Simulation summary

Task: estimate the HSE06 result for a sheet of InTe (two layers, parallel, Te over a hollow).
Answer: calculated energy gap 1.63 eV

Task: estimate the PBE result for ordered Zn0.5Cd0.5Te (P3m1, #156) (superlattice, 2/2 stacking).
Answer: directionally averaged hole effective mass (harmonic mean) 0.185 m_e

Task: estimate the PBE+D3(BJ) result for a 2D slab of TaS2 (bilayer, one layer rotated by 180°, S directly above Ta).
Answer: work function 5.93 eV

Task: estimate the r2SCAN result for NbYBe2Si2 (P-3m1, #164).
Answer: density of electronic states g(E) within roughly 0.4 eV on either side of the Fermi level 0.220 states/eV per atom

Q: What does LDA give for a 2D slab of ordered AlTe0.5Se0.5 (parallel-stacked bilayer, Se on top of Te) (remark: doubtful)?
A: The EA is 3.67 eV.

Q: What does r²SCAN+D3(BJ) give for ordered Al2Sb0.5As0.5Bi (P-4m2, #115) (superlattice, 1/1 stacking) (remark: doubtful: it includes the strain energy of another functional's geometry)?
A: The E_f is -0.16 eV/atom.

Q: What does PBE give for AlSc2BP4 (Pm, #6)?
A: The density ρ is 2.664 g/cc, the mean distance to the closest neighbouring atom is 2.239 Å, the unit-cell edge length a is 5.547 Å, the b-axis length is 3.792 Å, the c lattice constant is 7.457 Å and the β (conventional cell) is 91.07 deg.

Q: What does PET-OMat-S (machine-learned potential) give for ordered Ga0.75Al0.25P0.5Sb0.5 (Cm, #8)?
A: The G_Hill is 35.65 GPa, the E_VRH is 88.33 GPa, the isotropic Poisson ratio (VRH) is 0.239, the Vickers hardness predicted by an empirical model is 5.383 GPa, the polycrystalline longitudinal sound velocity is 4.829 km s⁻¹ and the aggregate shear-wave velocity V_S is 2.828 km s⁻¹.

Task: estimate the PBEsol result for bcc W.
Answer: volume per atom 15.7 Å³/atom
Experiment gives it a volume of 15.85 Å³/atom (298 K, diffraction).

Task: estimate the PBE+D3(BJ) result for a sheet of InGaSe2 (two layers, turned 180°, Se over Se) (remark: doubtful).
Answer: EA 4.34 eV

Task: estimate the r²SCAN+rVV10 result for a 2D slab of WTe2.
Answer: calculated minimum direct band gap 1.165 eV

Task: estimate the PBE result for VScSi2 (Pmn21, #31).
Answer: density ρ 4.079 g/cc, mean distance to the closest neighbouring atom 2.490 Å, unit-cell edge length a 3.623 Å, b-axis length 6.757 Å, c lattice constant 5.057 Å and Si–neighbour distance averaged over the 9 closest atoms 2.610 Å

Q: What does LDA give for InCuI4 (P3m1, #156) (remark: doubtful: it includes the strain energy of another functional's geometry)?
A: The E_f is -0.56 eV/atom.

Task: estimate the LDA result for ordered TiMo0.5W0.5Se4 (P-6m2, #187) (superlattice, 1/1 stacking).
Answer: density of electronic states g(E) within roughly 0.4 eV on either side of the Fermi level 0.343 states/eV per atom

Q: What does MS2 give for Mg4SiGe (P4/mmm) (1 + 1 superlattice)?
A: The volume per atom is 21.3 Å³/atom.

Task: estimate the LDA result for a 2D slab of BiSbTe3 (remark: doubtful: it includes the strain energy of another functional's geometry).
Answer: E_f -0.09 eV/atom

Task: estimate the PBEsol result for FeB-type TiSi.
Answer: unit-cell edge length a 6.455 Å, b-axis length 3.622 Å, c lattice constant 4.963 Å, density ρ 4.348 g/cc, mean distance to the closest neighbouring atom 2.468 Å and Ti–neighbour distance averaged over the 7 closest atoms 2.603 Å
Experimentally, TiSi (Pnma) has a = 6.55, b = 3.64, c = 4.99 Å (published cell of synthetic TiSi, on the paper's own axes) and a density of 4.21 g/cm³ (X-ray).

Q: What does PBEsol give for IrCo (P-3m1, #164) (superlattice, 2/2 stacking)?
A: The ⟨ρλ⟩ (orientational average) is 6.252 10⁻¹⁶ Ω m², the ρλ figure of merit for basal-plane transport is 5.990 10⁻¹⁶ Ω m² and the ρλ figure of merit for c-axis transport is 6.849 10⁻¹⁶ Ω m².

Q: What does HSE06 give for PbSnSi2Ge4 (P3m1, #156) (superlattice, 2/2 stacking) (remark: doubtful: the step to a band edge, which was taken from another method's bands, may not hold here)?
A: The calculated energy gap is 0.00 eV.

Q: What does PBE+D3(BJ) give for a 2D slab of ordered In0.5Ga0.5Se0.5Te0.5 (parallel-stacked bilayer, Te on top of In)?
A: The bilayer binding energy is 0.300 J m-2.

Task: estimate the PET-MAD-S 1.6 (machine-learned potential) result for ordered Mg0.5Zn0.5S0.5Se0.5 (Pm, #6) (superlattice, 1/1 stacking).
Answer: volume per atom 22.8 Å³/atom

Task: estimate the r²SCAN+rVV10 result for ordered Zr0.5Ti0.5Se2 (P-3m1, #164).
Answer: calculated energy gap 0.00 eV

Q: What does PBEsol give for Sn2Pb2Se2TeS (P4/mmm) (3 + 3 superlattice) (remark: doubtful: it includes the strain energy of another functional's geometry)?
A: The E_f is -0.40 eV/atom.

Q: What does PET-OMat-S (machine-learned potential) give for AlGaInAs2Sb (Pmm2, #25) (superlattice, 1/1 stacking)?
A: The bulk modulus is 52 GPa.